First-principles data

crystal & symmetry & case & method & remark & result & measured \\
\hline
ZnGeO2 & Cmc21 & - & LDA & doubtful: it includes the strain energy of another functional's geometry & ΔH_f -1.40 eV atom⁻¹ & - \\
Co3NiGeSi3 & R3 & - & PET-OMat-S (machine-learned potential) & - & volume per atom 11.4 A^3/atom & - \\
CaZrPt4 & F-43m & on the lattice of BaZrPt4 & rSCAN & - & calculated energy gap 0.00 eV & - \\
ZnCr2O2Se2 & Cm & ferromagnetically ordered & r2SCAN & - & net magnetic moment μ 0.86 μB per atom & - \\
ordered In0.25Al0.75As & Cm & -1% strain applied along the [001] axis & PBEsol & - & E_strain 0.745 meV per atom; axial stress under uniaxial loading (tensile positive) -0.945 GPa & - \\
WSTe & P-6m2 & at 3 GPa & PBE+D3(BJ) & - & lattice parameter along the a axis 3.276 angstrom; cell parameter along the c axis 12.59 angstrom; D_calc 9.753 g cm⁻³; mean nearest-neighbour (NN) spacing 2.558 angstrom; shortest Te–neighbor distance in the first coordination shell 2.685 angstrom; first-shell Te bond distance (max.) 2.685 angstrom & - \\
Ta2Te & P4/nmm & - & LDA (VWN) & - & density of states within about 0.2 eV of the Fermi energy 0.722 states/eV per atom & - \\
ordered Sn0.5Si0.5O2 & Cc & -1.5% strain applied along the [100] axis & SevenNet-0 (machine-learned potential) & - & volume per atom 22.0 A^3/atom & - \\
Cu6InAuS4 & R-3 & -0.5% biaxial strain in the (10-10) plane & PET-OMAD-S (machine-learned potential) & doubtful: the cells may differ in a second way, such as a distortion that only some of them made, so their differences needn't come from the stated change & E_strain -0.419 meV per atom; avg. in-plane stress (+ = tension) -0.046 GPa & - \\
TiTa5Ru6 & P2/m & 12 GPa & PBEsol & - & density of states within about 0.4 eV of the Fermi energy 0.580 states/eV per atom & - \\
Mn3Al & I4/mmm & (001)-plane biaxial strain: +1% & PBE & - & net magnetic moment μ 0.32 μB per atom & - \\
Ga3PSb2 & P3m1 & 4.5 GPa & PBE & - & volumetric strain -7.057 % & - \\
Na2NiCl4 & I41/amd & +4.5% biaxial strain in the (001) plane & PBEsol & doubtful & spin polarization near E_F -99.33 % & - \\
cubic perovskite PbSnO3 & - & 5 GPa & rVV10 & - & volume per atom 13.7 A^3/atom & PbSnO3 (Fd-3m) at ambient pressure: volume = 15.39 Å³/atom (diffraction) \\
CaPbTi2O6 & P4mm & 7.5 GPa & PBE & - & lowest optical phonon frequency at Γ (imaginary shown as negative) 47.44 1/cm; average ε_∞ 6.697; isotropically averaged refractive index n(λ → ∞) 2.588; signed birefringence (n_ε − n_ω) -0.128 & - \\
C15 ScAl2 & Fd-3m & 10 GPa & PET-OMAD-S (machine-learned potential) & - & lowest optical phonon frequency at Γ (imaginary shown as negative) 162.5 1/cm & - \\
zinc blende GaAs & F-43m & - & PBE+D3(BJ) & - & ΔH_f -0.32 eV atom⁻¹ & formation enthalpy = -71 kJ/mol (298 K, thermochemical tables) \\
CrSBr & - & 2D form, uniaxial ΔL/L_0 = -2.4% along the in-plane direction orthogonal to a shortest lattice vector & PBE+U & - & net magnetic moment μ 1.00 μB per atom & - \\
GeSb2SeTe3 & R3m & - & rev-vdW-DF2 & - & ΔH_f -0.02 eV atom⁻¹ & - \\
CdSn2ZnO4 & I4mm & - & PBE+D3 & - & calculated direct band gap 1.129 eV & - \\
InGa3TeSe3 & P3m1 & +3% strain applied along the [11-20] axis & PBE+D3(BJ) & - & E_strain 4.559 meV per atom; axial stress under uniaxial loading (tensile positive) 1.835 GPa & - \\
Y4AlGaN6 & Cm & - & SevenNet-l3i5 (machine-learned potential) & - & lowest optical phonon frequency at Γ (imaginary shown as negative) 85.22 1/cm & - \\
AgCdVO4 & Pnma & -2.4% uniaxial strain along [001] & PBE+U & - & effective mass of electrons 0.94 m0 & - \\
ordered Zr0.5Hf0.5O2 & P-4m2 & (001)-plane biaxial strain: +2% & PBEsol & - & lattice strain Δd/d_0 of the (001) planes -0.755 % & - \\
CaSrTi2O6 & Pmm2 & (001)-plane biaxial strain: -0.5% & r2SCAN & - & E_strain 0.581 meV per atom; avg. in-plane stress (+ = tension) -1.565 GPa & - \\
Ba4As3 & I-43d & - & PBEsol & - & ΔH_f -1.05 eV atom⁻¹ & - \\
TiAl12 & Im-3 & - & SevenNet-0 (machine-learned potential) & - & volume per atom 16.7 A^3/atom & - \\
Sc2InAlO6 & R3 & - & RPBE & - & calculated energy gap 3.38 eV & - \\
perovskite RbMnF3 & - & - & PBEsol & - & effective mass of electrons 0.47 m0 & - \\
TaAl & P4/mmm & - & PBE & - & volume per atom 16.8 A^3/atom & - \\
Na2LaNdO4 & I-4m2 & - & MACE-MPA-0 (machine-learned potential) & - & elastic stiffness coefficient c44 45.62 GPa; Hill-averaged Poisson ratio 0.292; speed of sound (longitudinal, polycrystalline) 5.340 km/s; transverse sound velocity v_t of the polycrystalline aggregate 2.894 km/s; Debye temperature from elastic wave velocities 379.9 K & - \\
HfVSi4 & Amm2 & - & PET-OMAD-S (machine-learned potential) & without LO-TO splitting & maximum zone-center phonon frequency (no LO-TO splitting) 455 1/cm & - \\